| compound | space group | case | functional | calculated band gap Eg [eV] | expt. |
|---|---|---|---|---|---|
| Ti2Si | P-62m | - | DFT-HSE06 | 0.00 | - |
| Sc₃Te₂S₂ | C2/m | - | DFT (LDA) | 0.00 | - |
| Ga₂In₂NSb₃ | P3m1 | - | DFT-HSE06 | 0.00 | - |
| PdAuIn2 | P4/mmm | at 15 GPa | DFT-r2SCAN | 0.00 | - |
| scandium niobate | P2₁/c | - | LAK | 2.67 | ScNbO4 (monoclinic wolframite-type, P2/c): band gap = 4.8 eV (powder, UV-vis diffuse reflectance) |
| ordered Cs₁.₅Li₁.₅P | R-3m | - | DFT-HSE06 | 1.95 | - |
| In₃GaAsBi₃ | R3m | - | HISS | 0.00 | - |
| ordered Mg₀.₇₅Hg₀.₂₅Te | P-43m | - | DFT-r2SCAN | 1.56 | - |
| BaCd2Sb | P4mm | on the lattice of BaIn2Sb | DFT-HSE06 | 0.00 | - |
| ordered Mg₀.₆Zn₀.₄Se | R-3m | - | DFT-HSE06 | 1.40 | - |
| CaInCl3 | Cmcm | - | GW (G0W0 from r2SCAN) | 5.38 | - |
| Hg₂Pb₃SeTe₄ | R-3m | - | DFT-PBEsol | 0.00 | - |
| ZnPd₃ | Pm-3m | under biaxial strain of -1.5% in the (001) plane | r2SCAN+rVV10 | 0.00 | - |
| wurtzite ZnSe | P63mc | +0.5% uniaxial strain along [11-20] | PBEsol+U | 1.37 | unstrained ZnSe (wurtzite, P63mc): band gap = 2.83 eV |
| hafnium indium carbide MAX phase | P6₃/mmc | external pressure of 16 GPa | DFT (LDA) | 0.00 | Hf2InC (211 MAX phase, P63/mmc) at ambient pressure: band gap = 0 eV (a metal, no gap) |
| bcc sulfur hexafluoride | Im-3m | - | SG4 | 6.70 | - |